Gd3AlC (Pm-3m), (100) surface
functional: r2SCAN meta-GGA
adsorption energy of intact NH3 (r²SCAN): -0.65 eV

La3AuSi3 (No. 12)
functional: r2SCAN meta-GGA
K0: 78 GPa

MgCuZn (Imma), (103) surface
functional: r2SCAN meta-GGA
γ_surf: 1.35 J/m^2

V5GeSi2 (Fmmm), (115) surface
functional: r2SCAN meta-GGA
γ_surf: 2.41 J/m^2

Bi6FeNb3O18 (No. 1)
functional: r2SCAN meta-GGA
heat of formation: -1.98 eV atom⁻¹

CdAl4Sb4S (No. 160)
functional: r2SCAN meta-GGA
volume per atom: 28.7 A^3/atom

Lu3Ga5O12 garnet, Zn at an interstitial site
functional: r2SCAN, against HSE06's band edges
depth of the defect's deepest level from the nearer band edge: 1.22 eV

Mn3Ni9Ga4 (P4/mmm)
functional: r2SCAN meta-GGA
volume per atom: 11.8 A^3/atom

Ga2Te5 (I4/m)
functional: DD-r2SCANH with spin-orbit coupling
theoretical bandgap energy: 1.44 eV
experimental value: Ga2Te5 (I4/m): smallest direct gap 1.36 eV (film, optical absorption corrected for scattering)

VOCl (No. 59)
functional: r2SCAN+U+rVV10
density: 3.46 g/cc
signed distance to the hull of all other phases (positive above): -27 meV per atom
experimental value: density 3.44 g/cm³ (FeOCl type, 293 K, pycnometry)

Ta2CSe2 (No. 164)
functional: vdW-DF-cx
density: 10.43 g/cc
signed distance to the hull of all other phases (positive above): -84 meV per atom
Fermi-level density of states: 0.17 per eV per atom

Rh4Zn3Al (No. 123)
functional: r2SCAN, with faces that a learned potential relaxed and DFT didn't
energy of formation of a 5 nm nanocrystal based on surface slabs optimised with an ML potential instead of DFT: -0.404 eV atom⁻¹

Mn2In2O7 (Fd-3m), (211) surface
functional: the study of adsorption in HSE06 (starting from r2SCAN's structures)
HSE06 adsorption energy of H2O: -1.21 eV

Cd2ZnS3 (No. 44)
functional: DD-RSH-CAM with spin-orbit coupling
theoretical bandgap energy: 2.94 eV

Li16Fe8CrB7O32 (No. 5)
functional: HSE06 hybrid DFT
heat of formation: -2.14 eV atom⁻¹

Ba2In5As5 (No. 62)
functional: r2SCAN+rVV10
K0: 47 GPa